[GGA-PBEsol] In2Si2O7 in C2/m, -0.8% uniaxial strain along [010]: static dielectric constant = 9.5
[r²SCAN] AlAu in P-6m2, hexagonal, (3+3) SL: mean atomic volume = 16.9 A^3/atom
[mBEEF] PtSbTe in Pmn21, orthorhombic: average DOS within approximately ±0.2 eV of the Fermi level = 0.500 states/eV per atom
[SCAN+rVV10] AlNbO4 in I-4m2, started as I-4m2 (remark: doubtful): conduction-band effective mass = 0.57 mₑ
[MACE-MPA-0 (machine-learned potential)] chalcopyrite AgGaSe2, pressure: 1.5 GPa (remark: without LO-TO splitting): ω_max(Γ) = 227 1/cm; vs measured: AgGaSe2 (I-42d) at ambient pressure: highest zone-centre phonon 252.1 cm⁻¹ (polarised infrared spectroscopy)
[GGA-PBEsol] NbWSi in Pnma, orthorhombic, in the HfWSi lattice (remark: without LO-TO splitting): ω_max(Γ) = 418 1/cm
[GGA-PBEsol] TaNb2Co2Mo in Cmmm, orthorhombic, in the TaNb2W2Mo lattice: magnetic moment per atom = 0.37 μB per atom
[PBEsol+D3] Cs2GeP2 in Ibam, orthorhombic, (100)-plane biaxial strain: -2.4%: mean atomic volume = 31.2 A^3/atom
[HSE] Ca2SSe in R-3m, rhombohedral: calculated minimum direct energy gap = 3.997 eV
[GGA-PBEsol] RuPt2 in Cmcm, orthorhombic: mean atomic volume = 14.5 A^3/atom
[HISS] Zr3S3SeTe2 in Cm, monoclinic: calculated minimum direct energy gap = 1.159 eV
[rev-vdW-DF2] LiCu3TiSe4 in P-43m, cubic: E_f = -0.68 eV/atom
[r2SCAN+D4] Ca3Mg3N4 in C2 (remark: doubtful: the cell and its end members may not have kept one structure): enthalpy of mixing ΔH_mix from the R-3c end members Ca3N2 and Mg3N2 = 79.25 meV atom⁻¹
[CHGNet 0.3.0 (machine-learned potential)] SrBi2O4 in C2/m, monoclinic: mean atomic volume = 19.2 A^3/atom
[HSE] HfSnO4 in I41/amd, tetragonal: calculated bandgap energy = 4.33 eV
[GGA-PBEsol] EuPtAgGe2 in I-4m2, tetragonal (remark: not the ground state): K0 = 98 GPa
[r²SCAN] K2LiAlH6 in Fm-3m: static dielectric constant = 9.0
[GGA-PBEsol] MgLaCu2 in Fm-3m, +3.6% biaxial strain in the (111) plane, other dimensions held (remark: without LO-TO splitting): ω_max(Γ) = 217 1/cm
[HSE] LaSc2Ni in P4/mmm, tetragonal: average DOS within approximately ±0.2 eV of the Fermi level = 0.856 states/eV per atom, mean Fermi speed = 3.977 10⁵ m/s
[WC] NaAlSe2 in R-3m: calculated minimum direct energy gap = 2.079 eV
[PET-OMat-S (machine-learned potential)] MgLaNi2Ga2 in C2/m, monoclinic: mean atomic volume = 18.3 A^3/atom
[HSE] Zr2AuCu in Cmmm: K0 = 125 GPa
[B3PW91] AgTlSnCl5F in P1: calculated bandgap energy = 4.05 eV
[HSE] TaWCN in Pm, monoclinic: calculated bandgap energy = 0.00 eV
[TASK] AgCu2AsO4 in I-42m, tetragonal: calculated bandgap energy = 0.00 eV
[MACE-MPA-0 (machine-learned potential)] NbMoAgAl5 in Pmm2 (remark: without LO-TO splitting): ω_max(Γ) = 371 1/cm
[r²SCAN] W6SiAs in Pm-3, cubic: ρ(300 K) = 23.7 μΩ-cm
[M06-SX] CsZnSb in P63/mmc, hexagonal: calculated bandgap energy = 0.96 eV
[r2SCAN+D3(BJ)-ATM] TaNbAgCl12 in P1, triclinic: mean atomic volume = 25.5 A^3/atom
[evGW0@r2SCAN] MgHgO2 in R-3m, rhombohedral, pressure: 8 GPa: calculated bandgap energy = 3.02 eV
[PET-OMat-S (machine-learned potential)] TiNiRu5 in P4/mmm, tetragonal: C44 = 67.88 GPa, polycrystalline Poisson's ratio ν (Hill average) = 0.393, polycrystalline longitudinal elastic wave velocity vl = 5.354 km/s, speed of sound (shear waves, polycrystal) = 2.245 km/s, elastic Debye temperature θD = 310.1 K
[rVV10] AlSeCl7 in P1, at 6 GPa: softest optical mode frequency at q = 0 (negative if unstable) = 69.06 1/cm